Computed values

Formula; Space group; System; measured; Functional; Remark; Result
HfZr3O8; Amm2; Lu substituting for Zr (site 2 of 2), 1 in 6; -; PBE; -; "unit cell dimension a 3.657 Å; b 7.274 Å; lattice parameter c 10.48 Å; avg. dopant–NN distance (4 neighbors) 2.255 Å; relative change in volume per atom 1.334 %"
AgBa3N (silver barium nitride); P63/mmc; -; -; WC; doubtful; electronic density of states near the Fermi level (within about 0.4 eV) 0.729 states/eV per atom
ThReB4 (thorium rhenium boride); Cmmm; (010) surface, film thickness 4.8 Å; -; r²SCAN; -; electronic density of states near the Fermi level (within about 0.2 eV) 0.773 states/eV per atom
Ga3AsSb2; P3m1; neutral O interstitial, under +3% of biaxial strain in the (0001) plane ({111} on the underlying cubic axes), 24-atom cell, from the pure elements; -; MACE-MPA-0 (machine-learned potential); -; ΔEf -1.29 eV
4H-silver; -; substitutional Cd (site 2 of 2), 1 out of 36; -; PBE; -; energy of substitution -0.30 eV
SnGeSiN4; Pm; neutral N-site vacancy (site 4 of 8), 28-atom supercell, elemental reference states; -; PET-OMat-S (machine-learned potential); -; ΔEf 4.41 eV
SnSi5C6; C2; neutral C-on-Si antisite (site 1 of 3), 36-atom cell; -; r²SCAN; -; "calculated maximum bandgap in the neighbourhood of the Fermi energy 1.724 eV; calculated HOMO-LUMO gap 1.724 eV"
rhombohedral GeSe; R3m; sheet, 2 layers; GeSe (orthorhombic layered, Pnma): ionisation energy = 5.48 eV (XPS); optB88-vdW; doubtful; ionisation energy 5.64 eV
Ga2AlAs3 (gallium aluminum arsenide); P3m1; (11-20) surface, film thickness 8.1 Å; -; SCAN; -; EA 4.01 eV
Si5C; Imm2; neutral C antisite on the Si site (next to 2 C), 30-atom supercell; -; LDA; -; electronic density of states near the Fermi level (within about 0.4 eV) 0.099 states/eV per atom
Ge2BiSb3Te5Se3; Cm; -; -; PBEsol; -; V/N 29.9 Å³ per atom
ordered Mg0.5Zn0.5Te; P3m1; -; -; WC; -; calculated lowest direct bandgap 1.261 eV
CuPt-ordered InP0.5As0.5; -; -; -; PBEsol; -; V/N 26.8 Å³ per atom
SnPb3Se4; Pm-3m; -; -; PBE0; doubtful: it includes the strain energy of another functional's geometry; mixing enthalpy with respect to Fm-3m PbSe and Fm-3m SnSe 22.20 meV/atom
rocksalt sodium hydride; -; (001) surface, film thickness 7.2 Å; -; WC; -; EA 0.88 eV
ZrMoSi (zirconium molybdenum silicide); Fmmm; neutral Mo-site vacancy, 24-atom supercell; -; LDA; -; electronic density of states near the Fermi level (within about 0.4 eV) 0.690 states/eV per atom
fluorite-type cobalt disilicide; Fm-3m; (111) surface, film thickness 15.3 Å; -; RPBE; doubtful: it includes the strain energy of another functional's geometry; E_surf 1.29 J/m^2
CaPb3I8 (calcium lead iodide); P-3m1; -; -; PBE+D3(BJ); -; "unit cell dimension a 9.085 Å; lattice parameter c 6.935 Å; density 5.617 g/cm³; average nearest-neighbor distance 3.175 Å; avg. interlayer spacing 6.935 Å"
intermetallic ZrGa3; I4/mmm; (100) surface, film thickness 3.9 Å; -; PBEsol; -; "average nearest-neighbor distance 2.644 Å; slab thickness between the outermost nuclei 2.070 Å; smallest interatomic separation 2.601 Å"
ordered CdS0.75Te0.25; Pmm2; -; -; PBE; doubtful; direction-averaged hole mass mh (harmonic mean) 0.516 m_e
monoclinic cobalt monogermanide; -; -; -; PBE; -; formation energy -0.21 eV/atom
hexagonal cesium magnesium chloride; P63/mmc; (11-20) surface, film thickness 7.4 Å; -; PBE; -; EA 2.02 eV
Pd; Fm-3m; (110) surface, 4.2 Å film; Pd (fcc, Fm-3m): mean surface energy = 2.1 J/m²; EAM (force field); -; E_surf 1.48 J/m^2
CoCuSn2; P-3m1; -; -; PET-OMat-S (machine-learned potential); -; V/N 18.1 Å³ per atom